Calculated properties

At the hybrid DFT (HSE06) level, the neutral point defect V(Mg) (site 2 of 2) in Y₂Mg₃Si₃N₈ in Pm (32-atom supercell) (remark: doubtful) shows a computed widest DOS gap near the Fermi level E_F of 1.203 eV.
At the DFT (PBEsol) level, VNb₂Ti in F4̄3m shows a DOS near E_F (about ±0.2 eV) of 1.892 states/eV per atom and a ⟨v_F⟩ of 3.597 10⁵ m/s.
At the r²SCAN+D3(BJ) level, TiPbO₃ in P2₁/m (remark: doubtful) shows a directionally averaged hole effective mass (harmonic mean) of 1.188 m0.
According to GFN1-xTB (tight binding), SnGeC4Si2 in I-4 has a θ_D^el of 673.8 K.
As measured, AlCuSe2 (I-42d) has a band gap of 2.67 eV (295 K). At the evGW0@PBEsol level, chalcopyrite AlCuSe₂ in I4̄2d shows a computed E_gap of 2.08 eV.
At the DFT (r2SCAN) level, Pt₆LaSb in P4/mmm shows an average volume per atom of 17.7 Å3/atom.
At the r²SCAN+SOC level, the neutral point defect Rh(Al) (next to 8 Rh) in Al₄CuRh₃ in Pmmm (32-atom supercell) shows a DOS near E_F (about ±0.4 eV) of 0.427 states/eV per atom.
At the DFT (r2SCAN) level, Ti3MoC4 in C2/m shows an average volume per atom of 10.1 Å3/atom.
According to DFT (r2SCAN), Zr₇Hf₂ in P6̄2m has an E_f of 0.02 eV/atom.
At the AM05 level, Ta2Mo3 in R-3m shows a DOS near E_F (about ±0.2 eV) of 0.475 states/eV per atom.
According to GAM, Bi₂Au₂AgK₂Fr in C2/m has an average volume per atom of 38.1 Å3/atom.
At the r²SCAN+rVV10 level, SnGeTe₃ in P3̄1m shows an average volume per atom of 31.9 Å3/atom.
According to AK13, the neutral point defect V(O) (next to 1 Mn and 2 Pd) in PdMnO₄ in C2/m (36-atom supercell) (remark: not the ground state) has a total magnetic moment per cell of 18 Bohr magnetons and a highest spin magnetic moment among all atomic sites of 3.153 Bohr magnetons.
At the DFT (PBEsol) level, a neutral Co vacancy (site 1 of 2) in NbCo2Sn in Pmma (32-atom cell) (remark: doubtful: the result may have an error that comes from the set-up or the analysis) shows an avg. 1NN radial relaxation around the defect (+ outward, − inward) of 0.003 Å.
At the r²SCAN+D3(BJ)-ATM level, Ba₄SeTe₃ in Pmmm shows a computed widest DOS gap near the Fermi level E_F of 2.013 eV and a computed gap between the highest occupied and lowest unoccupied levels of 2.013 eV.
At the DFT (PBEsol) level, Ca substituting for Ba (next to 8 As and 6 Pd) in Ba2Pd3As3 in Immm (1 in 8) shows a substitution energy E_sub of 0.20 eV.
According to hybrid DFT (HSE06), the (110) surface of Sc2SbTe in P4/mmm (11.6 Å film) has a DOS near E_F (about ±0.2 eV) of 0.443 states/eV per atom.
According to hybrid DFT (HSE06), the (010) face of Sc₃P in Pnma (4.1-Å-thick slab) has a WF of 3.14 eV.
At the DFT-LDA level, Bi substituting for Ge in Ag2CdGeSe3Te in Cm (1 in 4) shows a computed gap between the highest occupied and lowest unoccupied levels of 0.000 eV.
At the HISS level, the (101̄1) face of Ni₆Fe in R3̄ (4.1-Å-thick slab) shows a magnetization M of 1.28 μB per atom.
According to DFT (PBEsol), the (100) face of SnPbSe₂ in P4/nmm (8.7-Å-thick slab) has an E_vac − E_CBM of 3.75 eV.
According to MACE-MPA-0 (machine-learned potential), the neutral point defect Znᵢ in Zn₄SrSi₃ in P4/mmm (32 atoms per supercell, pure elements as reference) has a ΔE_f of 1.58 eV.
At the DFT (r2SCAN) level, the (112̄0) face of AuAgK₂Te₂ in P6̄m2 (9.4-Å-thick slab) shows an E_vac − E_CBM of 2.54 eV.
At the WC level, a (100) film of WRh2Cu (about 8 Å thick ({110} on the underlying tetragonal axes)) shows a DOS near E_F (about ±0.2 eV) of 1.041 states/eV per atom.
According to r²SCAN+SOC, the (110) face of Mo₅WNb₄ in P4/mmm (6.8-Å-thick slab) has a DOS near E_F (about ±0.2 eV) of 1.104 states/eV per atom.
According to WC, the neutral point defect Inᵢ in Ga₃In₅As₈ in Pm (32 atoms per supercell, pure elements as reference) (remark: doubtful: it includes the strain energy of another functional's geometry) has a ΔE_f of 2.83 eV.
According to rVV10, a freestanding sheet of InSbSSe₂ in P3m1 (2L) has a cleaving energy of 0.41 J m-2.
At the DFT (r2SCAN) level, the point defect Rh(V) in L12 Pd₃V (1/8 substitution) shows a lattice parameter along the a axis of 3.882 Å, an average bond length at the dopant site (12 nearest neighbors) of 2.765 Å and a change in average atomic volume of -0.001 %.
According to rVV10, a freestanding sheet of SiP in R3m (layer count 1) has a cleaving energy of 0.37 J m-2.
According to hybrid DFT (HSE06), the (101̄0) face of GaPdO₂ in R3̄m (8.4-Å-thick slab) has a WF of 5.76 eV.
According to PET-OMAD-S (machine-learned potential), Zn₂Ag₈Sc in C2/m has an E_f of -0.12 eV/atom.
At the DFT-LDA level, NbTaFeO₆ in Cm (remark: doubtful: it includes the strain energy of another functional's geometry) shows a mixing energy relative to FeNb₂O₆ and FeTa₂O₆ in the C2/m structure of -0.822 meV/atom.